First-principles data

With TM, we obtain for CaF6W (Fm-3m, No. 225) a density of states within about 0.2 eV of the Fermi level of 1.845 states/eV per atom.

With SOGGA, we obtain for Mg4CeNdSi4 (I4/mmm) a volume of 20.0 Å³ per atom.

Calculations on the (10-10) surface of VMoP2 (P-3m1) (8.1 Å film) with vdW-DF3-opt1 yield a work function of 4.94 eV.

With optB88-vdW, we obtain for the point defect Cd_Al in AgAlPdPt (P4mm, No. 99) (1 in 8) a density of states within about 0.4 eV of the Fermi level of 0.270 states/eV per atom.

Calculations on La4S3Se (Pm-3m, No. 221) with r2SCAN+D3(BJ)-ATM yield a volume of 26.0 Å³ per atom.

With hybrid DFT (HSE06), we obtain for Pb2SeSrTe2 (Immm, No. 71) (remark: doubtful: it includes the strain energy of another functional's geometry) an energy of mixing from SrPb2Te3 and SrPb2Se3 in the Immm structure of 16.03 meV/atom.

Calculations on the point defect Sn_P (site 4 of 4) in P4RuSi4 (P1, No. 1) (1 in 24) with hybrid DFT (HSE06) yield a calculated widest gap near the Fermi level of 1.545 eV and a calculated gap between filled and empty levels of 0.000 eV. Experiment gives undoped P4RuSi4 (P1) an optical gap of 1.9 eV (at an unstated temperature, by diffuse reflectance).

Calculations on the (010) surface of CoSn4 (Ccce) (11.5 Å film) with hybrid DFT (HSE06) (remark: doubtful) yield a density of states within about 0.2 eV of the Fermi level of 0.375 states/eV per atom.

With DFT (r2SCAN), we obtain for the (110) AuInMg surface (F-43m, No. 216) (9.1 Å film) a surface energy of 0.84 J/m².

Calculations on the (110) Fe4Hf3Zr surface (P4/mmm, No. 123) (8.8 Å film) with DFT (r2SCAN) yield a spin polarisation near the Fermi level of -41.72 % and a largest spin moment on one atom of 2.356 μB.

Calculations on the point defect Na_Li in CdF6LiRb2 (Fm-3m, No. 225) (1 in 4) with BEEF-vdW yield a density of states within about 0.4 eV of the Fermi level of 0.647 states/eV per atom.

With r2SCAN+D3(BJ), we obtain for a 2D slab of Ga2SeTe (P63mc, No. 186) (2 layers) a cleavage energy of 0.27 J/m².